Calculated properties

Rb2LiAuH6 in I4/mmm; HSE12; volume: 16 Å³/atom
SiTe₂ in P2₁/c; GGA-PBEsol (remark: doubtful: it relaxed to a cell whose proportions differ from the given one's by over 8%); volume: 31 Å³/atom
GaInB₄As₆ in Cm, -1% uniaxial strain along [001]; PET-OMat-S (machine-learned potential); volume: 17 Å³/atom
GeSe in P6₃/mmc, +1.2% biaxial strain in the (10-10) plane; GGA-PBEsol; volume: 22 Å³/atom; vs expt.: unstrained GeSe (Pnma): volume 22.91 Å³/atom (diffraction)
Ag₇PrO₁₂ in Im3̄, +0.75% uniaxial strain along [110]; GGA-PBEsol; volume: 12 Å³/atom
Ni3Fe3Cu2 in Cmmm; PET-OMat-S (machine-learned potential); volume: 11 Å³/atom
In₃P₂Sb in I4/mmm, at 2 GPa; r2SCAN+SOC; volume: 23 Å³/atom
CaMg2S3 in C2/c; GGA-PBEsol; volume: 19 Å³/atom